Simulation summary

When BaSrZnSeO6 in F-43m is calculated with HSE06, the energy of formation is -1.83 eV/atom.
When the (100) surface of CoGe in Pnma (10.7 Å film) is calculated with PBEsol, the work function is 4.75 eV.
We ran HSE06 on the (100) facet of Ca2AgIn in Pmma (10.5 Å slab) (remark: doubtful: it includes the strain energy of another functional's geometry) and found that its surface energy is 0.60 J/m2.
We ran PBEsol on niobium-site erbium in ilmenite LiNbO3 (substituted fraction x = 1/8) (remark: doubtful: the cells may differ in a second way, such as a distortion that only some of them made, so their differences needn't come from the stated change) and found that its computed widest gap near the Fermi level is 2.890 eV and its computed gap between filled and empty levels is 0.133 eV. In experiments on undoped LiNbO3 (R3c), the band gap is 4.09 eV (UV absorption edge).
We ran HISS on a neutral vacancy on the platinum sublattice (next to 6 Se) in a sheet of VPt2SSe5 (simulation box of 27 atoms) and found that its computed widest gap near the Fermi level is 1.024 eV, its computed gap between filled and empty levels is 1.024 eV, its net spin moment of the cell is 3 μB and its largest spin moment on one atom is 1.668 μB.
We ran PET-OMAD-S (machine-learned potential) on YZn2Ga2 in I4/mmm and found that its shear modulus (Hill average) is 36.75 GPa, its Young's modulus (Hill average) is 95.46 GPa, its elastic constant C11 is 112.1 GPa, its elastic constant C12 is 58.67 GPa, its elastic constant C13 is 60.43 GPa and its elastic constant C33 is 130.0 GPa.
When a neutral vacancy on the oxygen sublattice (next to 1 Ca, 1 Mg and 2 Sc) in CaMgSc4O8 in R3m (relative to the pure elements, supercell of 28 atoms) is calculated with MACE-MPA-0 (machine-learned potential), the defect formation energy is 6.79 eV.
When EuFe2Si2 in I4/mmm is calculated with PET-OMat-S (machine-learned potential), the bulk modulus is 95 GPa.
When neutral antisite potassium on the rubidium sublattice in RbKLi2Se2 in P4mm (relative to the pure elements, supercell of 48 atoms) is calculated with PET-OMAD-S (machine-learned potential), the defect formation energy is -0.07 eV.
We ran PBEsol on neutral antisite ruthenium on the aluminum sublattice (next to 4 Rh and 4 Ru) in Ru2Rh3CoAl6 in I4/mmm (simulation box of 24 atoms) and found that its density of states within about 0.4 eV of the Fermi level is 0.380 states/eV per atom, its spin polarisation near the Fermi level is -8.77 % and its largest spin moment on one atom is 1.009 μB.
When Lu2BiO2 in I4/mmm is calculated with PBEsol, the lowest optical phonon at the zone centre (negative if imaginary) is 52.72 cm⁻¹.
When germanium-site arsenic (site 1 of 5) in Ge5Si7 in Pm (substituted fraction x = 1/10) is calculated with PET-OMAD-S (machine-learned potential), the substitution energy is 0.42 eV.
We ran r2SCAN on a sheet of Pt3TeSe5 and found that its lattice constant a is 6.493 Å and its height between the outermost atoms is 2.784 Å.
We ran PBEsol on the (100) facet of BaGa2Ge2 in I4/mmm (17.8 Å slab) and found that its density of states within about 0.2 eV of the Fermi level is 0.407 states/eV per atom.
We ran PBEsol on TiWO4 in C2/m and found that its volume is 12.1 Å³/atom.
When silver-site lead in Ag4SSe in P4mm (substituted fraction x = 1/16) is calculated with PBEsol, the substitution energy is 0.35 eV.
When oxygen-site sulfur (site 1 of 3) in CuB2SnO6 in P-1 (substituted fraction x = 1/18) is calculated with r2SCAN, the net spin moment of the cell is 3 μB and the largest spin moment on one atom is 0.728 μB.
When the (010) facet of HgSn3SbAs in P21/m (4.1 Å slab) is calculated with HSE06 (remark: doubtful: it includes the strain energy of another functional's geometry), the surface energy is 0.24 J/m2.
When the (100) facet of CrIr2Rh in I-4m2 (5.6 Å slab) is calculated with r2SCAN, the work function is 4.92 eV.
We ran r2SCAN+rVV10 on bromine-site selenium in BeCu2Br4 in I-42m (substituted fraction x = 1/20) (remark: doubtful: it includes the strain energy of another functional's geometry) and found that its substitution energy is 1.32 eV.
We ran PET-OMat-S+D3(BJ) (machine-learned potential) on a sheet of alpha-MgCl2 (2 layers thick) and found that its cleavage energy is 0.21 J/m2.
We ran WC on the (11-20) facet of MoRu2Co in P-6m2 (8.1 Å slab) (remark: doubtful: it includes the strain energy of another functional's geometry) and found that its surface energy is 3.03 J/m2.
We ran AM05 on a neutral vacancy on the silver sublattice (site 3 of 3) in Mg6Ag5Sn in C2/m (simulation box of 24 atoms) and found that its density of states within about 0.4 eV of the Fermi level is 0.303 states/eV per atom.
We ran PBEsol on FeRhCoGa in F-43m and found that its computed band gap is 0.00 eV.
We ran r2SCAN+SOC on the (110) facet of Ba2ZnIn in Fm-3m (5.8 Å slab) and found that its density of states within about 0.2 eV of the Fermi level is 1.075 states/eV per atom.
We ran PBEsol+DMFT on the (100) facet of Mn3B4 in Immm (5.8 Å slab) and found that its largest lasting moment of a d shell in the paramagnet is 3.336 μB and its largest instantaneous moment of a d shell is 3.536 μB.
When a neutral vacancy on the gold sublattice (site 1 of 4) in Au8Cu4Bi in C2/m (relative to the pure elements, supercell of 26 atoms) is calculated with r2SCAN, the defect formation energy is 0.45 eV.
When a neutral vacancy on the antimony sublattice in Sr3SbBr3 in Pm-3m (relative to the pure elements, supercell of 28 atoms) is calculated with vdW-DF-cx, the defect formation energy is 4.63 eV.
We ran HSE06 on InAlO3 in Pnma and found that its energy of formation is -2.33 eV/atom.
We ran r2SCAN+rVV10 on MgSiO3 post-perovskite in Cmcm and found that its volume is 8.1 Å³/atom. When MgSiO3 (Pbca) is measured, the volume is 10.42 Å³/atom (diffraction).
When plutonium-site zirconium in PuH3 in P-3m1 (substituted fraction x = 1/12) is calculated with PBEsol, the substitution energy is -0.38 eV.
When CuAgCdGeSTe3 in P1 is calculated with PBEsol, the volume is 27.1 Å³/atom.